## Sr2HfSnO6 (Fm-3m)
GW (G0W0 from PBE) results
calculated band gap: 5.67 eV

## trigonal AlGa5N6 (P3m1), +2.4% biaxial strain in the (0001) plane
PET-OMAD-S (machine-learned potential) results
volume: 11.6 Å³ per atom

## orthorhombic NbZrHf2O8 (Amm2)
SevenNet-l3i5 (machine-learned potential) results
volume: 11.4 Å³ per atom

## ordered Zr0.5Ti0.5Se2, isolated sheet
PBEsol results
remark: doubtful: the k-mesh, or the interpolation on it, may be too coarse
work function: 5.31 eV

## monoclinic Mg2GeSiO6 (Cc)
HSE06@PBE results
calculated band gap: 5.26 eV

## ZrSe2, isolated sheet
PBEsol results
mean in-plane Young's modulus of the sheet: 64.67 N/m

## Ni7Hg5B3 (Pmma)
PBE results
largest spin moment on one atom: 0.000 μB

## cubic Te (Pm-3m), +2% biaxial strain in the (001) plane, other dimensions held
LDA results
remark: doubtful
energy relative to the unstrained cell: 10.15 meV/atom

## rhombohedral WVTaC2 (R3m), on the lattice of HfVWC2
PBEsol results
mean distance to the nearest neighbour: 2.132 Å
mean distance from the Ta site to its 3 nearest neighbours: 2.156 Å

## DyNiSb (F-43m)
r²SCAN results
volume: 21.1 Å³ per atom
experimental value: volume 20.92 Å³/atom (diffraction)

## WMo3SeTe7 (P3m1), +1.5% biaxial strain in the (0001) plane, other dimensions held
optB88-vdW results
calculated band gap: 0.32 eV

## orthorhombic Ni5CoFeMn (Pmm2), -0.5% biaxial strain in the (001) plane
MACE-MPA-0 (machine-learned potential) results
energy relative to the unstrained cell: 0.455 meV/atom
mean in-plane stress, positive in tension: -1.301 GPa

## monoclinic SnVSSe3 (Pm)
PBE+D3(BJ) results
density of states within about 0.2 eV of the Fermi level: 0.511 states/eV per atom
spin polarisation near the Fermi level: 52.51 %
largest spin moment on one atom: 0.872 μB

## GeSb2S4, isolated sheet
PBE0@PBE results
remark: doubtful
ionization energy: 6.64 eV

## tetragonal SnCa4As (I4mm)
r²SCAN results
density: 3.294 g/cm³
mean distance to the nearest neighbour: 3.106 Å
lattice constant a: 4.628 Å
lattice constant c: 16.66 Å
mean distance from the Sn site to its 9 nearest neighbours: 3.314 Å

## In2AlGaO6 (R3), +1% biaxial strain in the (0001) plane
PBEsol results
volume: 10.8 Å³ per atom

## trigonal Cd6S2Se3Te (P3m1)
Stillinger-Weber (force field) results
remark: without LO-TO splitting
highest zone-center phonon: 356 cm⁻¹

## orthorhombic AlGaFe4B4 (Cmmm)
MACE-MPA-0 (machine-learned potential) results
remark: without LO-TO splitting
highest zone-center phonon: 879 cm⁻¹

## HfZr2TiO8 (P2), at 1.5 GPa
PBEsol results
remark: doubtful
hole mass (harmonic mean over directions): 2.833 m_e

## hexagonal HfCdRb2Se4 (P-6m2), +1.5% biaxial strain in the (0001) plane
PBE results
energy relative to the unstrained cell: 2.894 meV/atom
mean in-plane stress, positive in tension: 0.856 GPa

## NaCuHfSe3 (Pnma)
PET-OMat-S (machine-learned potential) results
volume: 22.6 Å³ per atom
experimental value: volume 22.00 Å³/atom (diffraction)

## wurtzite SiGe (P63mc)
MACE-MPA-0 (machine-learned potential) results
volume: 21.9 Å³ per atom

## 3C-SiC, +2% biaxial strain in the (111) plane
GW (G0W0 from LDA) results
calculated smallest direct gap: 5.457 eV
experimental value: unstrained SiC (3C, F-43m): smallest direct gap 6.0 eV (298 K)

## hexagonal ScTe (P6_3/mmc), +3% uniaxial strain along [0001], other dimensions held
AM05 results
energy relative to the unstrained cell: 6.704 meV/atom
uniaxial stress, positive in tension: 2.833 GPa

## orthorhombic Hg2TeO3 (Pma2)
PBE results
calculated band gap: 1.77 eV

## Ti4NbN5 (I4/mmm)
optB88-vdW results
remark: doubtful
density of states within about 0.2 eV of the Fermi level: 0.423 states/eV per atom

## orthorhombic Nb2Pd3S8 (Pbam), -1.5% biaxial strain in the (001) plane
r2SCANh results
calculated smallest direct gap: 1.475 eV

## GeO, isolated sheet
SCAN results
ionization energy: 5.99 eV

## ZrSnTe4, isolated sheet, +3% biaxial strain in its plane
PBE+rVV10L results
density of states within about 0.2 eV of the Fermi level: 0.406 states/eV per atom

## rhombohedral RuMgP2 (R3m)
r²SCAN results
density: 3.798 g/cm³
mean distance to the nearest neighbour: 2.303 Å
lattice constant a: 3.798 Å
lattice constant c: 19.67 Å
mean distance from the Mg site to its 4 nearest neighbours: 2.520 Å

## V2SbAsS6 (Cm)
PBE+D3(BJ) results
volume: 20.6 Å³ per atom

## orthorhombic Ti2N2O (Cmc2_1), -2% biaxial strain in the (100) plane
rSCAN results
energy relative to the unstrained cell: 4.191 meV/atom
mean in-plane stress, positive in tension: -1.952 GPa